Computed values

Ba4 Ga3 Sn1 (No. 25)
functional: r2SCAN
mean Ba Bader volume: 33.9 Å^3
mean Ga Bader volume: 37.8 Å^3
mean Sn Bader volume: 45.3 Å^3

C22H36N2O8S2 (P-1)
functional: r²SCAN+rVV10 shifted to the HSE06 gap
long-wavelength limit of the optical refractive index n∞: 1.69
optical dielectric constant: 2.86
real part of the complex refractive index at 589 nm: 1.73
birefringence in the long-wavelength limit: 0.261
birefringence (λ = 589 nm): 0.323
Abbe no.: 20

PdC₁₀N₂H₁₀I₂ (No. 12)
functional: r²SCAN+rVV10
volume per atom: 12.7 Å³ per atom
experiment: volume = 13.68 Å³/atom (293 K, diffraction)

O7 Pb2 Sb2 (No. 227)
functional: r2SCAN
net magnetization: 0.02 Bohr magnetons per atom

As1 La3 Te2 (No. 164)
functional: HSE06
calculated Eg (with SOC): 0.00 eV

Ir2 Sr1 Ti2 (No. 139), Mössbauer signal from 193Ir nuclei
functional: r2SCAN
Ir isomer shift relative to Ir metal: 2.90 mm/s

Ge4 Ir2 La3 (No. 12)
functional: r2SCAN
CIE 1976 lightness: 74
colour parameter a*: 3
CIE 1976 b* coordinate: 3
C*ab: 4

LiNbO3-type PbZnO3 (R3c)
functional: r2SCAN
Pb 6s orbital occupancy per atom: 1.0
occupied Pb 6s band center relative to the valence band maximum: -7.08 eV
Pb 6p orbital occupancy per atom: 0.9
occupied Pb 6p band center relative to the valence band maximum: -3.61 eV
Zn 3d orbital occupancy per atom: 9.9
occupied Zn 3d band center relative to the valence band maximum: -4.24 eV

Au2 La6 N1 O1 (No. 14)
functional: r²SCAN+rVV10
La 5d contribution to N(EF) in states per eV per La atom: 0.76
La 4f contribution to N(EF) in states per eV per La atom: 0.073
Au 5d contribution to N(EF) in states per eV per Au atom: 0.087
O 2p contribution to N(EF) in states per eV per O atom: 0.025
N 2p contribution to N(EF) in states per eV per N atom: 0.049

CsRb2Pa3S8 (Cm)
functional: r²SCAN+rVV10
calculated Eg (with SOC): 0.00 eV

Ni1 Pu2 Rb1 S4 (No. 63)
functional: r2SCAN
mean Rb Bader volume: 26.1 Å^3
mean Ni Bader volume: 13.3 Å^3
mean Pu Bader volume: 20.5 Å^3
mean S Bader volume: 28.1 Å^3

Ba4 Bi4 Sn1 (No. 137)
functional: HSE06
calculated direct band gap: 0.11 eV
calculated Eg (with SOC): 0.00 eV